DFT results

NaZn2InTe4 (space group I-42m) was studied in hybrid DFT (HSE06), where its theoretical energy band gap equals 1.92 eV.

Tl2MgSnTe4 (space group I-42m) was studied in an optimally tuned hybrid with spin-orbit coupling, where its theoretical energy band gap equals 0.88 eV.

Within hybrid DFT (HSE06), SrCd2O3 (space group Immm) is found to have a theoretical energy band gap of 1.35 eV.

Within hybrid DFT (HSE06), Ga2Ge2O7 (space group P21/c) is found to have a theoretical energy band gap of 4.55 eV.

Within DD-r2SCANH with spin-orbit coupling, Ba3Lu2O6 (space group I4/mmm) is found to have a theoretical energy band gap of 4.83 eV.

AsTeS2 (space group P1) was studied in hybrid DFT (HSE06), where its theoretical energy band gap equals 1.51 eV.

Dy2Se2S (space group Pnma) was studied in hybrid DFT (HSE06) (remark: 4f levels left out), where its theoretical energy band gap equals 1.11 eV.

RbCd4P3 (space group R-3m) was studied in r2SCANh, where its theoretical energy band gap equals 0.74 eV.

Zr3GeSi (space group Cmmm) was studied in DFT (r2SCAN), where its theoretical energy band gap equals 0.00 eV.

Sr3CaTi4O12 (space group Im-3m) was studied in hybrid DFT (HSE06), where its theoretical energy band gap equals 3.38 eV.

Mg7In5 (space group Cmmm) was studied in DFT (r2SCAN), where its theoretical energy band gap equals 0.00 eV.

Within hybrid DFT (HSE06), Ga4SnSb2Te (space group I-4) is found to have a theoretical energy band gap of 0.58 eV.

magnesium orthotellurate (space group R-3) was studied in DD-RSH-CAM with spin-orbit coupling, where its theoretical energy band gap equals 7.32 eV.

AsS2 (space group C2/m) was studied in hybrid DFT (HSE06), where its theoretical energy band gap equals 1.65 eV.

BiGaTeO6 (space group P312) was studied in hybrid DFT (HSE06), where its theoretical energy band gap equals 3.58 eV. As measured, it has a band gap of 3.49 eV (298 K, UV-vis diffuse reflectance).

Within DFT (r2SCAN), Cd2Sn2SbP3 (space group C2) is found to have a theoretical energy band gap of 0.42 eV.